{"compound": "wurtzite ZnTe", "space_group": "P63mc", "method": "DFT (r2SCAN)", "volume per atom [Å^3/atom]": 28.6, "experiment": "volume 27.59 Å³/atom (diffraction)"}
{"compound": "cubic Au", "space_group": "Fm-3m", "system": "uniaxially strained by +1% along [110]", "method": "DFT (r2SCAN)", "volume per atom [Å^3/atom]": 17.6, "experiment": "unstrained Au (Fm-3m): volume 16.88 Å³/atom (293 K, diffraction)"}